Crystal; Space group; Case; measured; Method; Remark; Result
rhombohedral ZrMgN2(11-20) slab; R-3m; t_film = 9.7 Å; -; DFT-PBE; -; ionisation energy 3.91 eV
tetragonal Ag3Mg(100) slab; I4/mmm; t_film = 10.2 Å; -; EAM (force field); -; surface formation energy 0.80 J/m^2
orthorhombic Al2InP2As(100) slab; Imm2; t_film = 8.0 Å; -; PET-OMat-S (machine-learned potential); -; surface formation energy 0.68 J/m^2
trigonal MoWN2; P3m1; neutral antisite molybdenum on the tungsten sublattice (site 1 of 2), 32-atom supercell at -2% (0001) epitaxial strain; -; DFT-PBE; -; D(E) averaged from about 0.4 eV below to about 0.4 eV above E_F 0.388 states/eV per atom
K2NiF4-type rubidium tetrachlorocadmate(100) slab; -; t_film = 13.0 Å; -; PBE+D3(BJ); -; EA 2.98 eV
Rh2O3(II)-type indium sesquioxide(010) slab; -; t_film = 5.5 Å; In2O3 (Ia-3): ionisation energy = 8.15 eV; r2SCAN+D3(BJ)-ATM; -; ionisation energy 6.49 eV
AlGaB2P4; P-42m; -; -; DFT-PBEsol; -; "hole effective mass (harmonic mean over directions) 0.290 mₑ; shear modulus (VRH average) 78.51 GPa; aggregate Young's modulus Y (VRH) 192.2 GPa; largest normal-mode wavenumber at the simulation cell's Brillouin-zone center 671.3 cm⁻¹"
orthorhombic arsenic; -; 2D sheet, number of layers: 5; -; rev-vdW-DF2; -; D(E) averaged from about 0.2 eV below to about 0.2 eV above E_F 0.062 states/eV per atom
rhombohedral Al4AgNi2Ru; R-3m; neutral nickel-site vacancy, 32 atoms per supercell, pure elements as reference; -; rSCAN; doubtful: it includes the strain energy of another functional's geometry; defect formation energy 1.30 eV
monoclinic Al3Ga2InSb6(100) slab; C2; t_film = 20.0 Å; -; DFT (LDA); -; computed minimum vertical band gap 0.641 eV
rhombohedral WSiC2(11-20) slab; R3m; t_film = 6.2 Å; -; DFT-PBEsol; -; ionisation energy 4.79 eV
monoclinic Al3InZn2O8; Cm; neutral oxygen-site vacancy (site 2 of 8), 28 atoms per supercell, pure elements as reference; -; MACE-MPA-0 (machine-learned potential); -; defect formation energy 5.39 eV
monoclinic Zn2MgCdTe4; Pm; -; -; DFT-PBEsol; -; "hole effective mass (harmonic mean over directions) 0.269 mₑ; shear modulus (VRH average) 16.48 GPa; aggregate Young's modulus Y (VRH) 43.83 GPa; largest normal-mode wavenumber at the simulation cell's Brillouin-zone center 260.7 cm⁻¹; mixing energy relative to CdZn3Te4 and CdMg3Te4 in the Pm structure 13.99 meV per atom; ν_VRH 0.330"
monoclinic Al3Ga3As5P; Cm; -; -; DFT-r2SCAN; doubtful: it includes the strain energy of another functional's geometry; mixing energy relative to GaAlAs2 and GaAlP2 in the P1 structure 6.411 meV per atom
AgAl; -; (11-20) film, about 9 Å thick, with In for the outermost Al; -; DFT-PBE; doubtful; D(E) averaged from about 0.2 eV below to about 0.2 eV above E_F 0.266 states/eV per atom
rhombohedral AlGaO3; R-3; -; AlGaO3 (alloy, R-3c): band gap = 6.45 eV (film, XPS energy-loss onset); HSE06@PBE; -; computed E_gap 5.87 eV
orthorhombic ZrGeTe4(110) slab; Cmc2_1; t_film = 7.7 Å; -; PBE0@PBE; -; EA 3.74 eV
trigonal GaInSb2(11-20) slab; P3m1; t_film = 4.5 Å; -; DFT-PBE; -; EA 3.51 eV
orthorhombic NiPdGeSi(100) slab; Pmn2_1; t_film = 3.4 Å; -; SevenNet-0 (machine-learned potential); -; surface formation energy 0.92 J/m^2
Ba2ZnCdO2Se2; Pm; -; -; DFT-r2SCAN; -; average volume per atom 23.6 Å³/atom
orthorhombic PbZn2Cd2GeO8; Pmm2; -; -; DFT-r2SCAN; -; average electron effective mass 0.18 mₑ
HfZrS4; C2/m; sheet, 1 layer; -; PBE+D3(BJ); -; EA 5.26 eV
rhombohedral Hf2CH(11-20) slab; R-3m; t_film = 9.8 Å; -; DFT-PBEsol; -; surface formation energy 2.94 J/m^2
trigonal cadmium germanium nitride (CdGeN2); P3m1; -; -; PW91; doubtful: it includes the strain energy of another functional's geometry; ΔE_f 0.23 eV per atom
orthorhombic SnSeS; Imma; -; -; DFT-r2SCAN; -; ΔE_f -0.45 eV per atom
rock-salt MgSe; Fm-3m; (001) surface, 10.9 Å film; -; DFT (LDA); -; EA 3.59 eV
tetragonal GaInHgTe4; I-4; -; -; DFT-PBEsol; -; average volume per atom 32.5 Å³/atom
RuIr; P4/mmm; (110) surface, 7.6 Å film; -; DFT-PBE; -; vacuum work function 5.33 eV
FeCoNi; P3m1; (11-20) surface, 6.1 Å film; -; DFT-PBEsol; -; vacuum work function 4.43 eV
hexagonal Bi2ZnCdK2(11-20) slab; P-6m2; t_film = 7.2 Å; -; DFT-HSE06; -; computed E_gap 0.77 eV
orthorhombic Ag2LiNa2F5; Imm2; -; -; PBE+D3(BJ); doubtful: it includes the strain energy of another functional's geometry; ΔE_f -2.00 eV per atom
monoclinic Sn3Ge3Si4; Cm; neutral tin-site vacancy (next to 4 Si), 30 atoms per supercell, pure elements as reference; -; DFT-r2SCAN; doubtful: it includes the strain energy of another functional's geometry; defect formation energy 1.53 eV